Simulation summary

1. Li12Mn2O9 [P1]: r2SCAN+U computed bandgap 1.20 eV
2. Ag2BeSiTe4 [I-4, tetragonal]: GW (G0W0@r2SCAN) computed bandgap 1.90 eV
3. orthorhombic antiperovskite Ba3SiO: r2SCAN+rVV10 computed bandgap 0.42 eV; vs experimental value: band gap = 0.62 eV (orthorhombic inverse perovskite, ceramic, 300 K, diffuse reflectance)
4. TaFeAs [Pnma, orthorhombic]: hybrid DFT (HSE06) computed bandgap 0.00 eV
5. LiCrGeO4 [Imma]: r2SCAN+U computed bandgap 3.18 eV
6. GeSbTe3 [P21/m]: hybrid DFT (HSE06) computed bandgap 0.00 eV
7. C20H18O2 [P-1, triclinic]: hybrid DFT (HSE06) computed bandgap 4.70 eV
8. CsCoSbCl6 [P312, trigonal]: hybrid DFT (HSE06) computed bandgap 3.48 eV
9. PbLa2Br8 [C2/m, monoclinic]: hybrid DFT (HSE06) computed bandgap 3.71 eV
10. Gd3CCl3 [I4132, cubic]: hybrid DFT (HSE06) computed bandgap 0.00 eV
11. K2BeSe2 [Ibam, orthorhombic]: hybrid DFT (HSE06) computed bandgap 3.77 eV
12. K2InSn2Cl7 [Imm2, orthorhombic]: r2SCAN+rVV10 computed bandgap 2.43 eV
13. Ti3TaN2 [Cmcm, orthorhombic]: hybrid DFT (HSE06) computed bandgap 0.00 eV
14. K3AmSi2O7 [Cmcm, orthorhombic]: DFT (r2SCAN) computed bandgap 0.64 eV
15. BaNi3S3 [P63/m, hexagonal]: hybrid DFT (HSE06) computed bandgap 0.00 eV
16. ordered Li3As0.5P0.5 [P-6m2, hexagonal]: hybrid DFT (HSE06) computed bandgap 1.20 eV